DFT results

2H-zinc sulphide by PBE0 → formation energy -0.98 eV per atom [observed: ZnS (F-43m): formation enthalpy -206.1 kJ/mol]
rhombohedral sodium indate (R-3m, #166) by revPBE → formation energy -1.49 eV per atom